Simulation summary

When tetragonal CaCoAuSi2 in I-4m2 is calculated with HSEsol, the net magnetic moment μ is 0.37 μ_B/atom.
We ran HSEsol on HfTiI5Br in Cm (1 + 1 superlattice) (remark: doubtful) and found that its net magnetic moment μ is 0.25 μ_B/atom.
We ran GGA-PBEsol on Cu3FeS4 in P-43m and found that its net magnetic moment μ is 0.38 μ_B/atom.
When orthorhombic CoCuF4 in Cmmm ((1,1) superlattice) is calculated with LDA (remark: doubtful: the run may have ended in a false, metastable or unconverged electronic or spin state), the net magnetic moment μ is 0.54 μ_B/atom.
We ran LDA (VWN) on Ni in Fm-3m and found that its net magnetic moment μ is 0.63 μ_B/atom. Experiment gives it a saturation moment per atom of 0.616 μB.
When MnFeCo in Cmmm (1 + 1 superlattice) is calculated with SCAN, the net magnetic moment μ is 1.88 μ_B/atom.
We ran r²SCAN on orthorhombic dimanganese nitride in Pnnm and found that its net magnetic moment μ is 1.58 μ_B/atom.
We ran GGA-PBEsol on orthorhombic Hf2MnNi2 in Immm and found that its net magnetic moment μ is 0.46 μ_B/atom.